Computed values

With r²SCAN, we obtain for the yttrium silicide Y₅Si₃ (space group No. 193) (ε_[0001] = -1%, uniaxial) a volume per atom of 24.6 Å³/atom.
As measured, ZnS (P63mc) has a volume of 19.78 Å³/atom (16-layer polytype, diffraction). Calculations on zinc(II) sulfide (space group No. 186) with GGA-PBEsol yield a volume per atom of 19.2 Å³/atom.